Computed values

At the DSH level, CsRbSbF5 (space group Amm2) shows a computed band gap of 8.56 eV.

At the optB88-vdW level, Pb₄SSe₂Te (space group R3m, #160) shows a computed band gap of 0.52 eV.

At the B3LYP level, CaMnS2O8 (space group C2/m) (on the lattice of CaCoS2O8) shows a computed band gap of 5.60 eV.

According to HSE06+D3(BJ), ZnAl2SnO6 (space group P-3m1) (on the lattice of CdAl2SnO6) has a computed band gap of 0.50 eV.

At the LDA level, InGaAlBN₄ (space group I4̄, #82) shows a computed band gap of 1.99 eV.

According to HSE12s, Ba2TaVN6 (space group Amm2) has a computed band gap of 0.75 eV.

At the HSE06 level, Ta₃Ru₄Cu (space group Pmmm, #47) (uniaxially strained by +4.5% along [001]) shows a computed band gap of 0.00 eV.

At the HSE06 level, α-SnS (space group Pnma, #62) (at 4.5 GPa) shows a computed band gap of 0.80 eV. In the lab, SnS (Pnma) at ambient pressure shows a band gap of 1.08 eV (300 K, optical absorption).

According to r²SCAN0, As₂S₃ (space group Pmn2₁, #31) (lattice parameters set to P₂S₃ values) has a computed band gap of 2.58 eV. Experiment gives unstrained As2S3 (amorphous) an optical gap of 2.26 eV (298 K, photon energy where absorption coefficient is 100 cm-1).

At the r²SCANh level, GeSiC2 (space group P-6m2) (at 4.5 GPa) shows a computed band gap of 1.96 eV.

According to SCAN0, Rb₂TiCl₄Br₂ (space group I4/mmm, #139) has a computed band gap of 4.06 eV.

According to M06-SX, rock-salt ScS (space group Fm-3m) (-0.75% uniaxial strain along [001]) has a computed band gap of 0.00 eV. As measured, unstrained ScS (Fm-3m) has a band gap of 0 eV (metallic, no gap).

At the LDA level, C15 RbBi₂ shows a computed band gap of 0.00 eV. Measurements on it find a band gap of 0 eV (a metal, no gap).

At the HSE06 level, LuGeNO₂ (space group Imma, #74) shows a computed band gap of 2.90 eV.

At the r2SCAN level, Y₃Zn₂Al (space group P4/mmm, #123) shows a computed band gap of 0.00 eV.

At the PBEsol level, BaIn2TeSe3 (space group C2) (-3% biaxial strain in the (100) plane, other dimensions held) shows a computed band gap of 1.39 eV.

At the MS2 level, Rb₄SSe (space group P4/mmm, #123) shows a computed band gap of 2.29 eV.

According to HSE06, Ba₂IrZnO₆ (space group Fm3̄m, #225) (+2% biaxial strain parallel to (001), zero out-of-plane strain) (remark: not the ground state) has a computed band gap of 1.59 eV.

According to HSE06, Ga3NO3 (space group R-3m) (on the lattice of Al3NO3) has a computed band gap of 4.36 eV.

According to mBJ, delafossite CuGaO₂ (space group R3̄m, #166) (uniaxially strained by +1.6% along [0001]) has a computed band gap of 1.30 eV. In experiments on unstrained CuGaO2 (R-3m), the band gap is 2.55 eV (powder, optical absorption).

At the HSE06 level, MgHg₃Te₄ (space group Amm2, #38) shows a computed band gap of 0.52 eV.

According to SCAN0, In₂Ga₂S₅Se (space group C2, #5) has a computed band gap of 1.92 eV.

At the r2SCAN level, Sc₂Pd₃Pt (space group R3̄m, #166) (lattice parameters set to Sc₂Co₃Pt values) shows a computed band gap of 0.00 eV.

According to PBEsol, Lu₃InS (space group Pm3̄m, #221) (lattice parameters set to Sc₃InS values) has a computed band gap of 0.00 eV.